Calculated properties

Q: What does r2SCAN+D3(BJ)-ATM give for ordered Zn0.5Hg0.5Te (space group #115)?
A: The volume is 31.4 Å³/atom.

Q: What does PBE give for ordered AlP0.5As0.5 (space group #160) (biaxially strained by +2% in the (0001) plane)?
A: The volume is 22.9 Å³/atom.

Q: What does PBE give for 3R-CuInO2?
A: The volume is 14.1 Å³/atom.
As measured, CuInO2 (R-3m) has a volume of 13.60 Å³/atom (diffraction).

Q: What does PBE give for AuIn (space group #225)?
A: The volume is 23.7 Å³/atom.